Simulation summary

Na3GdBr6 in R3, neutral Na vacancy (site 3 of 3), 30-atom cell; GGA-PBE; net spin magnetization integrated over the cell: 20 Bohr magnetons; max. atomic spin moment m_s: 6.764 Bohr magnetons
Lu₆TaNbO₁₄ in #12; MACE-MPA-0 (machine-learned potential); volume: 12.7 A^3/atom
HfZr in #187, (112̄0) face, 6.3 Å film; GGA-PBEsol; vacuum work function: 3.18 eV
cadmium(II) telluride, (110) face, 4.7 Å film; LAK; E_vac − E_VBM: 5.56 eV [observed: ionisation energy 5.8 eV ((110) face)]
Si₂AsP₃O₁₄ in #1; MACE-MPA-0 (machine-learned potential); bulk modulus B_0: 148 GPa
Li₃Ag in #194; PET-OMAD-S (machine-learned potential); E_f: -0.12 eV/atom
PdAuSn2 in P-3m1; GGA-PBEsol; average DOS within approximately ±0.2 eV of the Fermi level: 0.384 states/eV per atom; avg. Fermi velocity v_F: 8.853 10⁵ m/s
Mg3Sc in P63/mmc; DFT-LDA; ρ_calc: 2.271 g/cm³; mean nearest-neighbour (NN) spacing: 3.085 Å; lattice parameter a: 6.316 Å; lattice constant c: 4.989 Å; mean bond length at the Sc site for 12-fold coordination: 3.122 Å; mean bond length at the Mg site for 12-fold coordination: 3.125 Å
Ti₂HfCN₂ in #44; PET-OMAD-S (machine-learned potential); volume: 10.3 A^3/atom
Al4GeO8 in C2/m, neutral Al vacancy (4-fold site), 26-atom cell, from the pure elements; MACE-MPA-0 (machine-learned potential); E_f: 11.84 eV
CsCl-type ScAl, (110) face, 16.6 Å film; GGA-PBEsol; vacuum work function: 3.78 eV
InAlSb₂ in #5; PET-OMAD-S (machine-learned potential); volume: 31.7 A^3/atom
SiGe in Cm, neutral Ge vacancy (next to 2 Ge and 2 Si), 30-atom cell, Ge-rich; GGA-PBEsol; E_f: 3.21 eV
Ru in Fm-3m, neutral Ru interstitial, 27-atom cell, from the pure elements; EAM (force field); E_f: 4.29 eV
Y2CeH9 in P-3m1, neutral Y vacancy, 36-atom cell; GGA-PBEsol; average displacement of first-nearest-neighbor atoms away from the defect site: 0.085 Å; maximum atomic displacement in the host lattice: 0.306 Å
dibismuth tritelluride in #166, sheet, 2 layers; HSE06@PBE; calculated bandgap energy: 0.84 eV [observed: Bi2Te3 (R-3m): band gap 0.1 eV (film, 2 layers, Scanning tunnelling spectroscopy)]
GeSiO₄ in #14, (001) face, 9.4 Å film; PW91; EA: 4.72 eV
zinc gallium oxide spinel, point defect V_{Zn}×, 28-atom cell, from the pure elements; PBEsol+D3 (remark: doubtful: it includes the strain energy of another functional's geometry); E_f: 7.19 eV
Pb₂ZrTiO₄S₂ in #107; DFT-LDA; lattice parameter a: 5.464 Å; lattice constant c: 11.24 Å
HfTi₃N₄ in #221, point defect V_{Ti}×, 32-atom cell, from the pure elements; SevenNet-l3i5 (machine-learned potential); E_f: 2.99 eV
FeCoNi in #156, (112̄0) face, 6.2 Å film; rev-vdW-DF2 (remark: doubtful: it includes the strain energy of another functional's geometry); γ_surf: 2.62 J/m^2
TiSi2C3 in I-4m2, neutral C-on-Si antisite, 54-atom cell, from the pure elements; MACE-MPA-0 (machine-learned potential); E_f: 3.65 eV
Al2InGa2P3As2 in Cm, (010) surface, 8.0 Å film; GGA-PBE; EA: 4.04 eV
lead(II) chromate in #65, (010) face, 6.7 Å film; GGA-PBEsol; mean nearest-neighbour (NN) spacing: 1.947 Å; z_max − z_min of the slab's atomic positions: 5.855 Å; minimum distance between any two atoms: 1.827 Å